formula & space group & system & experiment & functional & result \\
\hline
Cs2HfO3 & Cmcm & - & - & HSE06 & mean atomic volume 21.7 Å^3/atom \\
CGaMn$_3$ & Pm$\bar{3}$m & - & saturation moment per atom = 0.6622 μB (powder, in a saturating field, 4.2 K, high-field magnetisation) & r2SCAN & net magnetization 0.00 μ_B/atom \\
NaSTl & R$\bar{3}$m & - & - & r²SCAN+rVV10 & shear modulus μ 9 GPa; modulus of elasticity in tension 24 GPa \\
laihunite (Fe$_3$O$_8$Si$_2$) & - & - & density = 4.09 g/cm³ (laihunite) & r2SCAN & crystallographic density D$_x$ 4.14 g/cm^3; energy above the lowest-energy combination of other phases 88 meV per atom; energy of cohesion 5.73 eV atom⁻¹ \\
As$_4$Ni$_3$Th$_3$ & I$\bar{4}$3d & - & - & r²SCAN+rVV10 & mean atomic volume 19.2 Å^3/atom \\
Al$_2$B$_2$MgO$_7$ & R$\bar{3}$c & - & - & HSE06 & ΔE$_f$ -2.87 eV atom⁻¹ \\
Cu$_2$FeO$_4$V & P2$_1$/m & - & - & r2SCAN & crystallographic density D$_x$ 5.56 g/cm^3; energy above the lowest-energy combination of other phases 82 meV per atom; energy of cohesion 5.10 eV atom⁻¹ \\
CoGeNi$_2$ & I4/mmm & double counting: fixed, kelvin: 600 & - & PBEsol+DMFT at 600 K with a fixed double counting & relative DMFT spectral weight of the magnetic ions at the poorer gap edge (taken as 0 for no gap or a gap set by a wide band) 0.0 %; site-averaged persistent magnetic moment μ_Co in DMFT 0.8 μ_B \\
Cs3Sn2Cl7 & Fmm2 & - & - & r²SCAN+rVV10 & ΔE$_f$ -1.80 eV atom⁻¹ \\
Ba$_2$Hf$_3$O$_8$ & I$\bar{4}$m2 & - & - & r²SCANh & calculated direct gap E$_g$^dir 5.12 eV; calculated E$_g$^SOC 4.81 eV; crystallographic density D$_x$ 8.39 g/cm^3; energy above the lowest-energy combination of other phases 43 meV per atom \\
CuF$_6$HgRb & F$\bar{4}$3m & - & - & HSE06 & mean atomic volume 16.3 Å^3/atom \\
orthorhombic Ni$_3$Sb & - & compare: mixture & - & PBEsol against the same mixture & ΔE vs. competing-phase mixture (PBEsol) -27 meV per atom \\
BaCoO$_2$ & P3$_1$21 & - & - & r2SCAN & crystallographic density D$_x$ 5.73 g/cm^3; energy above the lowest-energy combination of other phases 12 meV per atom; energy of cohesion 5.12 eV atom⁻¹ \\
Rb$_2$Ru$_3$Te$_6$Ti$_3$ & P$\bar{6}$ & - & - & r2SCAN & crystallographic density D$_x$ 5.86 g/cm^3; energy above the lowest-energy combination of other phases 69 meV per atom; energy of cohesion 4.20 eV atom⁻¹ \\
lithium metaplumbate & Immm & - & - & r2SCAN & net magnetization 0.00 μ_B/atom \\
Cl$_5$NiTl$_3$ & I4/mcm & - & - & PBE & crystallographic density D$_x$ 5.23 g/cm^3; energy above the lowest-energy combination of other phases 51 meV per atom; energy of cohesion 2.87 eV atom⁻¹ \\